First-principles data

Ti3Mo2, (0001)-oriented slab, about 9 Å thick ({111} on the underlying cubic axes), with V for the outermost Ti by DFT (PBEsol) → calculated band gap Eg 0.00 eV
copper indium sulfide (CuInS2) in Pnma, no. 62, (110) surface plane, 9.2 Å film by r2SCAN+D3(BJ) → calculated band gap Eg 1.03 eV; vs experiment: bulk CuInS2 (chalcopyrite): band gap 1.5 eV (direct, rounded value)
Y4ScS4 in I4/m, no. 87, (110) surface plane, 11.9 Å film by HSE06 hybrid DFT → calculated band gap Eg 0.00 eV
SrRuGa, (101) film, about 8 Å thick (on the ordered crystal's own axes), with Sn for the outermost Ga by HSE06 hybrid DFT → calculated band gap Eg 0.00 eV
Ir2Pt in Cmcm by HSE12s → calculated band gap Eg 0.00 eV
Mg4SnSe2STe2 in Pm, no. 6 by DFT (PBEsol) → calculated band gap Eg 0.42 eV
Ga4AlAs5 in Cm, no. 8, (010) surface plane, 8.1 Å film by DFT-LDA → calculated band gap Eg 1.05 eV; vs experiment: Al0.2Ga0.8As (alloy, F-43m): band gap 1.76 eV (film, low temperature, -400 mV bias, photocurrent onset)
Y6MnAs2 in P-62m, (10-10) surface, 20.2 Å film by HSE06 hybrid DFT → calculated band gap Eg 0.00 eV
monoclinic Y2O3 in C2/m by DFT (PBEsol) → calculated band gap Eg 3.99 eV; vs experiment: Y2O3 (cubic, Ia-3): band gap 5.6 eV
BaSrRu2Te2O12 in C2, no. 5 by HISS → calculated band gap Eg 3.15 eV
Ru2Ni3Al5 in Cmmm, no. 65, (100) surface plane, 8.1 Å film by HISS → calculated band gap Eg 0.00 eV
Ba4AgIn in P4/mmm, no. 123, (101) surface plane, 7.9 Å film by HISS → calculated band gap Eg 0.00 eV
zinc-blende aluminum phosphide by DFT (PBEsol) → calculated band gap Eg 1.45 eV; vs experiment: band gap 2.45 eV (300 K, indirect absorption edge)
MgCu2SiS2Se2 in Fmm2 by r2SCAN meta-GGA → calculated band gap Eg 1.67 eV
Cd2HgSSe2 in P3m1, (11-20) surface, 10.6 Å film by HISS → calculated band gap Eg 2.08 eV
Cs2TaBr6 in Fm-3m, no. 225, (110) surface plane, 7.5 Å film by r2SCAN+SOC → calculated band gap Eg 0.00 eV
MgPt2In, (100)-oriented slab, about 8 Å thick ({110} on the underlying tetragonal axes) by HSE06 hybrid DFT → calculated band gap Eg 0.00 eV
WRu2Al in Fm-3m, no. 225, (110) surface plane, 6.4 Å film by BLYP → calculated band gap Eg 0.00 eV
MgPb2Se3 in P-3m1, no. 164, (10-10) surface plane, 3.6 Å film by DFT (PBEsol) → calculated band gap Eg 0.87 eV
Sc3Ru2NiSn3, (10-10) film, about 13 Å thick (on the ordered crystal's own axes) by MGGAC → calculated band gap Eg 0.00 eV
Sc2Pd3Al in P-3m1, no. 164 by r2SCAN+D3(BJ) → calculated band gap Eg 0.00 eV
W3Mo2Ni in Amm2, (010) surface, 8.1 Å film by HISS → calculated band gap Eg 0.00 eV
Sb4S3Se3 in Pmc21, no. 26, atomically thin sheet, 1 layer by r2SCAN+D3(BJ) → calculated band gap Eg 1.31 eV; vs experiment: Sb4S3Se3 (alloy, Pnma): band gap 1.33 eV (nanostructure, optical absorption)
Sn2HgO2Cl2 in C2/m, no. 12 by DFT (PBEsol) → calculated band gap Eg 1.62 eV